v2-sregTM run on IrCu2Al4 (Cmmm), at 4.5 GPa finished: computed Eg = 0.0 eV
hybrid DFT (HSE06) run on Cd2TeSO8 (P-4m2, No. 115), at 1 GPa (remark: doubtful: the cell may not be fully relaxed) finished: computed Eg = 4.0 eV
HSE06@PBE run on ordered K3Zn0.5Cd0.5H5 (I-42m, No. 121), biaxial ε∥ = -2%, (001) plane finished: computed Eg = 4.7 eV
vdW-DF-cx run on SrMg6Al2 (P4/mmm), +1.5% biaxial strain in the (001) plane finished: computed Eg = 0.0 eV
hybrid DFT (HSE06) run on SrNi2P2 (I4/mmm), +2.4% biaxial strain in the (110) plane finished: computed Eg = 0.0 eV [experiment: unstrained SrNi2P2 (Immm): band gap 0 eV (a metal, no gap)]
WC run on Sc6In2ON (P4/mmm, No. 123) finished: computed Eg = 0.0 eV
hybrid DFT (HSE06) run on ZnTaNi2 (P4/mmm, No. 123) finished: computed Eg = 0.0 eV
SCAN run on NaAgH2S2 (Pm, No. 6) finished: computed Eg = 2.0 eV
B1WC run on ordered MgPbS1.5Se0.5 (Cmm2, No. 35) finished: computed Eg = 1.4 eV
DFT (PBEsol) run on CaCuO2 (P4/mmm), +1.8% shear strain between [001] and [100] finished: computed Eg = 0.0 eV [experiment: unstrained CaCuO2 (P4/mmm): band gap 1.5 eV]
hybrid DFT (HSE06) run on Ti4CrN4 (I4/m, No. 87), biaxial ε∥ = +2.4%, (001) plane finished: computed Eg = 0.0 eV
DFT (LDA) run on cesium cobalt trichloride (CsCoCl3) (P63/mmc, No. 194), biaxially strained by +2.25% in the (0001) plane, cell otherwise fixed finished: computed Eg = 0.0 eV
HSEsol run on BeZnTe2 (Pna21) finished: computed Eg = 2.7 eV
DD-r²SCANH run on YGaO3 (Pm-3m, No. 221) finished: computed Eg = 4.9 eV
DFT (r2SCAN) run on B2 nickel monoaluminide finished: computed Eg = 0.0 eV [experiment: band gap 0 eV (CsCl structure, metallic, no gap)]
DFT (r2SCAN) run on LiBaCa3B3N6 (R-3m), on the lattice of LiBaSr3B3N6 finished: computed Eg = 2.7 eV
HSE06+D3(BJ) run on C9H3BCl4F2N2 (P-1, No. 2), at 1.5 GPa finished: computed Eg = 2.1 eV
hybrid DFT (HSE06) run on Pd3Fe7 (C2/m, No. 12), nonmagnetic calculation finished: computed Eg = 0.0 eV
evGW@r²SCAN run on cubic SrTiO3 (Pm-3m), -1.2% biaxial strain in the (111) plane finished: computed Eg = 4.3 eV [experiment: unstrained SrTiO3 (Pm-3m): band gap 3.2 eV (298 K)]
DFT (PBEsol) run on CdHgZn4Se6 (P3m1, No. 156) finished: computed Eg = 0.2 eV
B1WC run on SrAsH (R3m, No. 160), biaxial ε∥ = -1.5%, (0001) plane finished: computed Eg = 1.3 eV
hybrid DFT (HSE06) run on ZnInAlSeTe3 (P1, No. 1) finished: computed Eg = 1.9 eV
r²SCAN+D3(BJ) run on C10H10O4Te2 (P-1, No. 2) finished: computed Eg = 2.7 eV
HISS run on BaGa (P-1, No. 2) finished: computed Eg = 0.0 eV
DFT (PBEsol) run on BaRa2Ga3Si3H3 (R3, No. 146), keeping the BaRa2Al3Si3H3 lattice finished: computed Eg = 0.5 eV
hybrid DFT (HSE06) run on Fe3N8 (R-3m, No. 166), up-up-down spin configuration finished: computed Eg = 0.0 eV
DFT (PBEsol) run on Sr3PtIn3Sn2 (P-62m, No. 189), -0.5% [0001] uniaxial strain finished: computed Eg = 0.0 eV
LAK run on bismuth tantalate (BiTaO4) (I41/amd, No. 141) finished: computed Eg = 3.5 eV [experiment: BiTaO4 (phase not stated): band gap 2.7 eV]
N12 run on Cu2HgPbSeTe3 (Cm, No. 8) finished: computed Eg = 0.0 eV
BEEF-vdW run on Be3CdHg3S7 (R3m, No. 160) finished: computed Eg = 0.4 eV
optB86b-vdW+U run on Ba6Pt5O15 (R32, No. 155) (remark: doubtful: a missing or small moment may come from starting with too little spin, or none) finished: computed Eg = 0.0 eV
DFT (PBEsol) run on CuCd2GaS4 (I-42m, No. 121), -1.5% [001] uniaxial strain, lateral dimensions fixed finished: computed Eg = 0.6 eV